Simulation summary

Within r2SCAN+U, MnSnO4 (space group Cmmm, orthorhombic) is found to have a Li insertion capacity of 110 mAh/g and a V_avg for Li intercalation of 2.71 V.

Within r2SCAN+rVV10, CoIrSe2Br4 (space group Fdd2) is found to have a theoretical density of 6.34 g/cm3 and a cohesive energy (E_coh) of 3.27 eV atom⁻¹.

Within an optimally tuned hybrid, BeO (space group Cmc21, orthorhombic) is found to have a calculated bandgap energy of 10.9 eV. Experimentally, BeO (P63mc) has a band gap of 10.59 eV (ground-state structure, not zinc-blende).

NiRhZnGa (space group I-4m2, tetragonal) was studied in DFT-r2SCAN, where its cell volume per atom equals 13 Å^3/atom.

Within TASK, SrLaAlO4 (space group I4mm) is found to have a calculated difference between the minimum direct gap and the fundamental gap with the TASK functional of 0.22 eV.

Ni9Ga (space group P4/m, tetragonal) (non-spin-polarized) was studied in DFT-PBE, where its theoretical density equals 8.96 g/cm3, its cohesive energy (E_coh) equals 4.62 eV atom⁻¹ and its DOS at the Fermi level equals 2.48 per eV per atom.

Within DFT-r2SCAN, V5Ga3 (space group I4/mcm) is found to have a theoretical density of 6.82 g/cm3, a cohesive energy (E_coh) of 4.27 eV atom⁻¹ and a DOS at the Fermi level of 0.22 per eV per atom.

Within DFT-r2SCAN, Be2FeN2 (space group P-3m1, trigonal) is found to have a calculated bandgap energy of 0.0 eV.

LuCu5S4 (space group P21/m, monoclinic) was studied in DFT-r2SCAN, where its cell volume per atom equals 17 Å^3/atom.

Within r2SCAN+U, tetragonal perovskite SrCrO3 is found to have a cell volume per atom of 11 Å^3/atom.

Within r2SCAN+rVV10, pyrite PtP2 is found to have a cell volume per atom of 16 Å^3/atom. In the lab, it shows a volume of 15.40 Å³/atom (diffraction).

CrAsO3 (space group P6322) was studied in r2SCAN+rVV10, where its maximum local magnetic moment equals 2.32 μB, its magnetization equals 0.00 T and its energy of the lowest non-ferromagnetic order relative to the ferromagnetic state equals -144 meV per magnetic atom.

SrMg2FeH8 (space group P-3m1) was studied in DFT-PBE, where its theoretical density equals 2.89 g/cm3, its decomposition energy ΔEd (compound minus competing phases) equals -23 meV/atom and its cohesive energy (E_coh) equals 2.69 eV atom⁻¹.

Within r2SCAN+D4, SeOF2 (space group Pca21) is found to have an enthalpy of formation of -1.5 eV atom⁻¹.

Within r2SCAN with independent particles and G0W0's gap, at 589 nm, Cs2Cd3Nb2S9 (space group P1) (gap: G0W0, wavelength: 589, thickness: 500) is found to have a real part of the refractive index at 589 nm (provided the direct gap exceeds the photon energy) of 2.21 and an optical birefringence at λ = 589 nm (provided ħω is below the direct bandgap) of 0.049.

CaAlSiN3 (space group Cc) was studied in DFT-r2SCAN, where its bulk modulus K equals 182 GPa.

Within DFT-r2SCAN, CdTa2O6 (space group Aea2, orthorhombic) is found to have a cell volume per atom of 12 Å^3/atom.

Li2Pt (space group P6/mmm, hexagonal) was studied in DFT-PBE, where its cell volume per atom equals 14 Å^3/atom. In experiments on Li2Pt (P6/mmm), the volume is 13.52 Å³/atom (diffraction).

Within DFT-r2SCAN, Li4CrN3 (space group Ibca, orthorhombic) is found to have a theoretical density of 2.73 g/cm3, a decomposition energy ΔEd (compound minus competing phases) of 55 meV/atom and a cohesive energy (E_coh) of 3.76 eV atom⁻¹.

Within DFT-HSE06, AuTeI3 (space group C2/m, monoclinic) is found to have a calculated smallest valence-to-conduction band separation at the same k-point of 1.71 eV.

Ir4PtB2 (space group P-3m1, trigonal) was studied in DFT-r2SCAN, where its cell volume per atom equals 12 Å^3/atom.

Within DFT-r2SCAN, CaEuSi4 (space group P-3m1) is found to have a bulk modulus K of 63 GPa.

Hg3Te2I2 (space group C2, monoclinic) was studied in rev-vdW-DF2, where its enthalpy of formation equals -0.2 eV atom⁻¹.

Within DFT-HSE06, CsKFe4O7 (space group P63mc, hexagonal) is found to have a total magnetic moment per atom of 0.0 μ_B/atom.